| crystal | space group | system | functional | computed band gap [eV] | experimental value |
|---|---|---|---|---|---|
| ordered Hf₀.₂₅Zr₀.₅Ti₀.₂₅N | Pmmm | - | GAM | 0.00 | - |
| half-Heusler HfPdSn | - | -2.4% biaxial strain in the (111) plane | HSE06 | 0.47 | - |
| YCuSe2 | P3m1 | - | HSE06 | 2.09 | - |
| Ti₆AgGe | P6̄m2 | - | HSE06 | 0.00 | - |
| LaCaSi₄ | P6/mmm | - | GGA-PBEsol | 0.00 | - |
| Cu2GeS2Te | Imm2 | - | PBEsol+D3(BJ) | 0.15 | - |
| MgSrRh₄ | F4̄3m | - | HSE12+SOC | 0.00 | - |
| V2MoCr | F-43m | +1.5% biaxial strain in the (001) plane | HSE06 | 0.00 | - |
| GaN | - | +6.75% shear strain between [1-100] and [11-20] | HSE06 | 2.97 | unstrained GaN (wurtzite, P63mc): band gap 3.5 eV |
| ordered Cd₀.₅Mg₀.₅S₀.₂₅Te₀.₇₅ | P3m1 | - | HISS | 2.27 | - |
| Lu₂ZrO₅ | C2/c | - | DD-RSH-CAM | 7.49 | - |
| ZrRh₂Pd | P4/mmm | on the lattice of TiRh2Pd | HSE06 | 0.00 | - |
| MgZn5S3Se3 | P3m1 | - | evGW0@PBEsol | 2.97 | - |
| In₃Se₂S₂ | C2/m | -4.5% biaxial strain in the (001) plane | SG4 | 0.00 | - |
| Zr₃V₂NbN₆ | P3m1 | - | HSE06 | 0.00 | - |
| CdCl2-type NiO₂ | - | - | r²SCAN+D3(BJ) | 1.36 | - |
| W₆PbGe₂P₃ | Cmm2 | - | r²SCAN | 0.00 | - |
| RbLiMg₃O₄ | Cm | - | HSE06 | 5.15 | - |
| BeZn₂Te₃ | P3m1 | at 1 GPa | HISS | 2.94 | - |
| ordered K₀.₅Na₀.₅TlI₂ | P2/m | +3% uniaxial strain along [100] | evGW@r²SCAN | 4.82 | - |
| Al₂GaAsP₂ | I4̄m2 | - | r²SCAN | 1.86 | - |
| TaO | P4/nmm | +2.4% uniaxial strain along [001] | AM05 | 0.00 | - |
| PoO2 | Fm-3m | - | HSE06 | 2.60 | - |
| fluorite-type SrCl₂ | Fm3̄m | - | GW (G₀W₀@r²SCAN) | 7.87 | band gap 7.5 eV (Cl K and L2) |